Calculated properties

Mg6GeO8 (Fm-3m) by HSE06+BSE → BSE refractive index at 589 nm 1.821
NaAgPbSnCl6 (R3) by DFT-r2SCAN → one-third of the trace of the high-frequency dielectric tensor 3.678, isotropically averaged refractive index n(λ → ∞) 1.918
NaInTe2 (C2) by DFT-r2SCAN → average distance from the Te site to its 2 nearest neighbors 2.822 Å
Zn3SiGe2P6 (C2) by vdW-DF-cx → electron band mass 0.18 mₑ
FeNiP (P4/nmm) by SevenNet-l3i5 (machine-learned potential) (remark: without LO-TO splitting) → maximum zone-center phonon frequency (no LO-TO splitting) 460 cm⁻¹
ordered Ta0.75Nb0.25Se2 (R-3m) by r2SCAN+D3(BJ) → formation energy -0.92 eV/atom
ordered SrI0.5Br1.5 (P-4m2) by DFT-PBEsol → C13 14.31 GPa, C33 59.64 GPa, C44 1.88 GPa, Poisson's ratio (Hill) 0.387
KCu3S2 (P-3m1) by DFT-r2SCAN → lowest optical phonon frequency at Γ (imaginary shown as negative) 32.21 cm⁻¹, average lattice thermal conductivity at room temperature 1.225 W/m·K, κL (⊥ c, 300 K) 1.533 W/m·K, c-axis component of the lattice thermal conductivity tensor at room temperature 0.608 W/m·K, direction-averaged lattice contribution to the thermal conductivity at room temperature with every element isotopically pure 1.230 W/m·K
PdIrGe (P4/nmm) by DFT-HSE06 (remark: doubtful: it includes the strain energy of another functional's geometry) → formation energy -0.40 eV/atom
V3As (Pm-3n), constrained to the V3P lattice by DFT-HSE06 (remark: doubtful: the average over energy may be far from the value at the Fermi level itself, and can even change the other way) → mean density of states in a window of roughly ±0.2 eV centred on EF 0.244 states/eV per atom
Hf3TaN4 (Pmm2), +1.5% uniaxial strain along [100] by DFT-HSE06 → mean density of states in a window of roughly ±0.2 eV centred on EF 0.270 states/eV per atom
Cu2In4SbPTe4 (C222) by DFT-PBEsol → calculated bandgap energy 0.00 eV
Ag2CuAsTe4 (I-4) by DFT (LDA) → mean density of states in a window of roughly ±0.2 eV centred on EF 0.359 states/eV per atom
Al5Ge3 (P1) by DFT-PBEsol → formation energy 0.13 eV/atom
Cd4HgSe5 (R3m) by DFT-PBEsol (remark: without LO-TO splitting) → maximum zone-center phonon frequency (no LO-TO splitting) 193 cm⁻¹
moganite (silicon dioxide) by DD-PBE0 → calculated bandgap energy 10.36 eV; vs experiment: SiO2 (phase not stated): band gap = 8.8 eV
LaTaGe (P4/nmm), on the lattice of LaZrGe by DFT-HSE06 → mean density of states in a window of roughly ±0.2 eV centred on EF 0.670 states/eV per atom
ordered Cd0.2Zn0.8S (R3m) by PET-OMAD-S (machine-learned potential) → bulk modulus K 71 GPa
CaPdGe (P6_3/mmc) by DFT-r2SCAN → formation energy -0.75 eV/atom
α-PbO2-type GeO2 (Pbcn), +1.5% shear strain between [010] and [100] by TM → calculated bandgap energy 2.09 eV; vs experiment: unstrained GeO2 (rutile, P42/mnm): band gap = 4.68 eV (10 K, optical absorption)
Mg4Pt3AuAlGa (P1) by DFT-HSE06 → calculated bandgap energy 0.00 eV
InPt2Si2 (C2/m) by DFT-PBEsol → formation energy -0.54 eV/atom
Cs2KI3 (P-3m1) by HSE03 → calculated bandgap energy 4.57 eV
BaIrAsO6 (P312) by r2SCAN+rVV10 → harmonic average of the effective mass of holes over crystal directions 1.696 mₑ, highest spin magnetic moment among all atomic sites 0.951 μB
V5Si (R-3m) by DFT-r2SCAN → calculated bandgap energy 0.00 eV
TiCuB (Cmcm), -2.25% biaxial strain parallel to (001) by N12 → calculated bandgap energy 0.00 eV
L12 PdCu3, at 4.5 gigapascals by DFT-HSE06 → lowest optical phonon frequency at Γ (imaginary shown as negative) 151.1 cm⁻¹
Si3GeSn2 (I-4m2), +1% biaxial strain parallel to (001) by PBEsol on HSE06 bands + spin-orbit coupling (remark: doubtful) → directionally averaged electron mobility at room temperature 8090 cm²/Vs, electron mobility (strain-plane average, 300 K) 9233 cm²/Vs, μn (300 K, normal to strain plane) 5806 cm²/Vs
alpha-Sr2VO4 (I4/mmm), +3% biaxial strain parallel to (001) by DFT-r2SCAN → average volume per atom 13.5 Å3/atom; vs experiment: unstrained Sr2VO4 (I4/mmm): volume = 13.22 Å³/atom (diffraction)
Mn3Ni (Pm-3m) by DFT-HSE06 (remark: doubtful) → mean density of states in a window of roughly ±0.2 eV centred on EF 0.593 states/eV per atom, average band velocity magnitude at EF 4.067 10⁵ m/s
CuSiSO2 (Pmc2_1), at 4 gigapascals by PBEsol+D3 (remark: doubtful: the run may have ended in a false, metastable or unconverged electronic or spin state) → highest spin magnetic moment among all atomic sites 0.006 μB
LuNiAs (P6_3/mmc) by DFT-HSE06 → average volume per atom 17.2 Å3/atom